DFT results

Within PBEsol, GaAl2As3 [Immm, #71] is found to have a Debye temperature (elastic) of 286.1 K. Sn5Se4Te [R-3m] was studied in PBEsol, where its formation energy equals -0.4 eV atom⁻¹. Within r²SCAN, SrMoF6 [P312, #149] (remark: doubtful) is found to have a lowest ω_opt(Γ) (< 0 if imaginary) of -51.36 cm^-1. Within PET-OMat-S (machine-learned potential), MgIr3 [Imm2] is found to have a formation energy of -0.2 eV atom⁻¹. NaSrAlH6 [F-43m, #216] (+3% shear, axes [001] and [110]) was studied in r²SCAN, where its lowest ω_opt(Γ) (< 0 if imaginary) equals -117.9 cm^-1, its mean high-frequency relative permittivity equals 3.568 and its directionally averaged long-wavelength refractive index equals 1.889. α-SeO2 (+2.25% shear, axes [110] and [001]) was studied in rVV10, where its lowest ω_opt(Γ) (< 0 if imaginary) equals 29.87 cm^-1. SnAs3 [Pmm2] was studied in r2SCAN+SOC, where its average volume per atom equals 23 Å3/atom. Within LDA+SOC, eta-Hf3N2 [R-3m, #166] (under 4.5 GPa pressure) is found to have a density of states N(E) averaged over approximately E_F ± 0.2 eV of 0.344 states/eV per atom. Within PBEsol, SrAg2Zn2 [I4/mmm, #139] is found to have an average volume per atom of 21 Å3/atom. Within r²SCAN, CsHSe [P-1, #2] is found to have an average volume per atom of 34 Å3/atom. LaRu2GeAs [I4mm, #107] was studied in r²SCAN, where its formation energy equals -0.8 eV atom⁻¹. Within PET-OMat-S+D3(BJ) (machine-learned potential), BiSbTe2I2 [Pm] is found to have an average volume per atom of 36 Å3/atom. Ba3Ti2O7 [Fmm2, #42] (uniaxial strain ∥ [010]: -1.5%) was studied in HSE06, where its calculated electronic band gap equals 3.9 eV. Within AK13, HfPd2O6 [P-31m, #162] is found to have a mean high-frequency relative permittivity of 8.386 and a directionally averaged long-wavelength refractive index of 2.896. BaFe2Si2N [I4/mmm, #139] was studied in PBEsol, where its elastic stiffness coefficient c13 equals 86.71 GPa, its elastic stiffness coefficient c33 equals 187.4 GPa, its elastic stiffness coefficient c44 equals 22.79 GPa, its largest atomic spin magnetic moment equals 1.356 μB, its ν_H equals 0.363 and its polycrystalline longitudinal elastic wave velocity v_l equals 5.506 km s⁻¹. Within PBEsol, Pb2SeTe [Pmm2, #25] (remark: doubtful: the gap is so narrow that the bands may be crossed or inverted) is found to have a calculated direct band gap of 0.131 eV. In the lab, PbSe0.5Te0.5 (alloy, Fm-3m) shows a band gap of 0.3 eV (300 K, optical gap). Within PBEsol, GeSn6C [P3m1, #156] (+1.2% isotropic strain within the (0001) plane) is found to have a density of states N(E) averaged over approximately E_F ± 0.2 eV of 0.351 states/eV per atom, an E_strained − E_unstrained of 2.476 meV per atom and a mean in-plane stress (negative in compression) of 1.084 GPa. Within PBEsol, Sc3TiSn2N2 [P3m1, #156] is found to have a bulk modulus B of 126 GPa. Mg3Cd2O5 [Immm, #71] (at the lattice parameters of Mg3Zn2O5) was studied in r²SCAN, where its calculated electronic band gap equals 2.4 eV. TiSi2C3 [P3m1, #156] was studied in PET-OMAD-S (machine-learned potential), where its formation energy equals -0.1 eV atom⁻¹. Within r²SCAN, Ta2Ti2GeSi [P4mm, #99] is found to have a phonon-induced electrical resistivity parallel to the basal plane at 300 K of 14.84 uOhm cm, a 300 K lattice-scattering resistivity along c of 46.06 uOhm cm, a λ_ep of 0.287 and a conduction-electron mean free path at 300 K of 7.448 nm. Within LMBJ, Ga2AlP3 [I-4m2, #119] is found to have a calculated electronic band gap of 2.4 eV. Within revTPSS, Sc3TiN4 [Cmmm, #65] is found to have a density of states N(E) averaged over approximately E_F ± 0.2 eV of 0.179 states/eV per atom. Pd5AlGe [P4/mmm, #123] was studied in vdW-DF3-opt2, where its density of states N(E) averaged over approximately E_F ± 0.2 eV equals 0.331 states/eV per atom. Within PBEsol, Ta2WNb [F-43m, #216] (at the lattice parameters of Ta2WMo) is found to have a calculated electronic band gap of 0.0 eV. SrLaPt2As2 [P-3m1, #164] was studied in r²SCAN, where its formation energy equals -1.3 eV atom⁻¹. Mg2Cd5STe6 [R3m, #160] (-1.2% isotropic strain within the (0001) plane) was studied in r²SCAN, where its lowest ω_opt(Γ) (< 0 if imaginary) equals 16.86 cm^-1. Within LDA, BaSiF6 [Fm-3m] is found to have a formation energy of -3.7 eV atom⁻¹. When BaSiF6 (R-3m) is measured, the formation enthalpy is -677.42 kcal/mol. Within PBEsol, RbKBr2F2 [Cmcm, #63] (-1.5% isotropic strain within the (100) plane) is found to have a lowest ω_opt(Γ) (< 0 if imaginary) of 44.73 cm^-1, a mean high-frequency relative permittivity of 2.888 and a directionally averaged long-wavelength refractive index of 1.700. MoGaB4 [Immm, #71] was studied in LDA (VWN), where its density of states N(E) averaged over approximately E_F ± 0.2 eV equals 0.385 states/eV per atom. Rb2Se [Fdd2] was studied in r²SCAN (remark: without LO-TO splitting), where its highest Γ-point phonon frequency equals 115 cm^-1. Within PET-OMAD-S (machine-learned potential), CaLiSn [I4/mmm, #139] is found to have an isotropic shear modulus μ (Hill approximation) of 19.24 GPa, a Young's modulus (Voigt–Reuss–Hill average) of 48.33 GPa, an elastic stiffness coefficient c11 of 60.13 GPa, an elastic stiffness coefficient c12 of 15.70 GPa, an elastic stiffness coefficient c13 of 22.48 GPa and an elastic stiffness coefficient c33 of 56.06 GPa.